Simulation summary

trigonal Al$_2$AsGaSb$_2$ (P3m1) | PET-OMAD-S (machine-learned potential) | lowest optical phonon frequency at Γ (imaginary shown as negative): 41.88 cm^-1
Zr3N (R-3c) | BLYP (remark: without LO-TO splitting) | highest optical phonon frequency at Γ: 460 cm^-1
Pt5Pd3Si8 (Pm), at 4.5 GPa | PET-OMAD-S (machine-learned potential) | atomic volume: 14.4 Å³/atom
BiSbSeTe2 (R3m) | PBE+D3(BJ) | lowest optical phonon frequency at Γ (imaginary shown as negative): 45.39 cm^-1
trigonal S$_7$Se$_3$Sn$_5$ (P3m1), ordering with P3m1 symmetry, 10% of pairs unlike | r2SCAN+D3(BJ) | E − E(P3m1 order, 30% unlike pairs): -1.226 meV atom⁻¹
SnBi2Te4 (I-4m2), +0.5% uniaxial strain along [001] | GGA-PBE | avg. transverse strain ε$_T$: -0.017 %
hexagonal Mg$_4$SeTe$_3$ (P$\bar{6}$m2) | AM05 (remark: doubtful: it includes the strain energy of another functional's geometry) | formation energy from the elements: -0.88 eV atom⁻¹
Bi2InN3 (I4/mmm) | PET-OMAD-S (machine-learned potential) (remark: without LO-TO splitting) | highest optical phonon frequency at Γ: 499 cm^-1
β-Si3N4 (P63/m), -1% biaxial strain in the (10-10) plane | GGA-PBEsol | c: 2.882 Å | crystallographic density D$_x$: 3.217 g/cm^3 | ⟨d$_{NN}$⟩: 1.729 Å | shortest bond length from N to its first coordination sphere: 1.728 Å | first-shell N bond distance (max.): 1.740 Å | strain along the (10$\bar{1}$0) plane normal: 0.742 %; vs measured: unstrained Si3N4 (β, P63/m): a = 7.604, c = 2.908 Å, density = 3.2 g/cm³ (whisker)
trigonal Se$_3$Te$_5$W$_4$ (P3m1), +0.8% biaxial strain parallel to (0001) | rev-vdW-DF2 | atomic volume: 23.8 Å³/atom
tetragonal Br$_3$Cl$_3$Ge$_2$Rb$_2$ (P$\bar{4}$m2), using the Cs$_2$Ge$_2$Cl$_3$Br$_3$ cell parameters | GGA-PBEsol | ⟨d$_{NN}$⟩: 2.870 Å | average nearest-neighbor distance at the 12-coordinate Rb site: 3.781 Å
Ge2Sc2Se5 (P-3m1) | WC | electron band mass: 0.23 m₀
rhombohedral Mg$_5$S$_3$Se$_2$ (R3m) | LDA | atomic volume: 23.8 Å³/atom
monoclinic AgAlSSe (Cc) | GGA-PBE | shortest bond length from Ag to its first coordination sphere: 2.556 Å | first-shell Ag bond distance (max.): 2.702 Å
cubic CdIn$_4$O$_8$Zn (F$\bar{4}$3m), uniaxial strain ε = +0.75% along [001] | GGA-PBEsol | energy difference ΔE with respect to the unstrained lattice: 0.247 meV atom⁻¹ | tension-positive uniaxial stress: 0.765 GPa
monoclinic NaO$_2$V (C2/m), -0.5% biaxial strain parallel to (001) | GGA-PBEsol | unit-cell edge length a: 5.049 Å | b: 2.891 Å | c: 5.712 Å | crystallographic density D$_x$: 4.424 g/cm^3 | ⟨d$_{NN}$⟩: 2.083 Å | shortest bond length from O to its first coordination sphere: 2.006 Å; vs measured: NaO2V (C2/m): a = 5.176, b = 3.008, c = 5.634 Å (powder, 91.5 K, diffraction, on the paper's own axes)
Ta3Ni8Al (R3m) | PET-OMat-S (machine-learned potential) (remark: without LO-TO splitting) | highest optical phonon frequency at Γ: 407 cm^-1
monoclinic Ge$_6$Si$_5$Ta (C2) | PET-OMAD-S (machine-learned potential) | atomic volume: 22.0 Å³/atom
HfPtSe4 (P2/m), at 4 GPa | PBE+D3(BJ) | atomic volume: 20.6 Å³/atom
D022 Pd$_3$Ta | EAM (force field) (remark: without LO-TO splitting) | highest optical phonon frequency at Γ: 188 cm^-1
cubic N$_8$Si$_5$Zr (F$\bar{4}$3m) | GGA-PBEsol | electron band mass: 0.50 m₀
beta-Ge$_3$N$_4$, uniaxial strain ε = +2.4% along [0001] | GGA-PBE | avg. transverse strain ε$_T$: -0.467 %
hexagonal AuGaMg (P$\bar{6}$2m), -2% biaxial strain parallel to (11$\bar{2}$0) | r²SCAN | strain along the (11$\bar{2}$0) plane normal: 1.973 %
cubic AgBr$_4$Cu$_3$ (P$\bar{4}$3m), +2% biaxial strain parallel to (001) | LDA | computed minimum vertical band gap: 0.197 eV